Calculated properties

Crystal & Space group & System & experimental value & Functional & Remark & Result \\
\hline
FeIr₃Zn₂ & Cmmm, no. 65 & - & - & DFT (PBEsol) & - & longitudinal speed of sound in a polycrystal 4.858 km/s; transverse speed of sound in a polycrystal 2.453 km/s; elastic Debye temperature 345.8 K \\
TiVFeCo & F-43m, no. 216 & (1 1 0) face, thickness t = 8.2 Å & - & DFT (r2SCAN) & doubtful & work function 4.27 eV \\
SnSe & I4/m, no. 87 & (1 1 0) face, thickness t = 12.1 Å & SnSe (orthorhombic (GeS-type, Pnma)): ionisation energy 4.92 eV ((100) face, XPS secondary cut-off) & hybrid DFT (HSE06) & - & ionization energy 5.56 eV \\
SrScPO & Pmc2₁, no. 26 & neutral Oᵢ defect, 32 atoms per supercell, pure elements as reference & - & rev-vdW-DF2 & doubtful: it includes the strain energy of another functional's geometry & defect formation energy -2.89 eV \\
Mg₉AgIn₂ & P4/mmm, no. 123 & neutral V_Ag defect, 48 atoms per supercell, pure elements as reference & - & DFT-LDA & doubtful: it includes the strain energy of another functional's geometry & defect formation energy 1.16 eV \\
MgZnGa & C2/m, no. 12 & neutral Arᵢ defect, 24 atoms/cell & - & hybrid DFT (HSE06) & - & density of states within about 0.4 eV of the Fermi level 0.267 states/eV per atom \\
In₃Ga₂P₄Sb & Cm, no. 8 & - & - & MACE-MPA-0 (machine-learned potential) & - & bulk modulus 65 GPa \\
MoVS₃Se & Cm, no. 8 & 2D sheet, thickness of 2 layers & - & rVV10 & - & cleavage energy 0.51 J/m2 \\
SnPtS₃Se & C2/m, no. 12 & neutral Pt_Sn defect (next to 4 S and 2 Se), 48 atoms per supercell, pure elements as reference & - & vdW-DF-cx & doubtful: it includes the strain energy of another functional's geometry & defect formation energy 0.11 eV \\
Nb₂CuAl₃ & P6₃/mmc, no. 194 & (10-10) face, thickness t = 4.4 Å & - & r2SCAN+rVV10 & - & surface energy 2.41 J/m2 \\
WB₄ & P6₃/mmc, no. 194 & - & - & r2SCAN-L & - & density of states within about 0.2 eV of the Fermi level 0.097 states/eV per atom \\
MnFe₂Ge & F-43m, no. 216 & (1 1 0) face, thickness t = 7.9 Å & - & PET-OMat-S (machine-learned potential) & - & surface energy 1.57 J/m2 \\
GaAl4P2As3 & R3m & (11-20) surface, 4.0 Å film & - & DFT-LDA & - & electron affinity 3.97 eV \\
Mg₂Ir₃Zn₃ & Amm2, no. 38 & neutral V_Zn defect (12-fold site), 24 atoms/cell & - & DFT (r2SCAN) & - & mean outward shift of the defect site's first shell of neighbours -0.025 Å; largest shift of a host atom 0.210 Å \\
Mg₄La₂PtAg & Amm2, no. 38 & (0 1 0) face, thickness t = 8.8 Å & - & hybrid DFT (HSE06) & - & work function 3.23 eV \\
MnCoPtGa & - & (110)-cut slab, with a thickness of about 8 Å & - & DFT (PBEsol) & - & net moment 1.20 μB/atom \\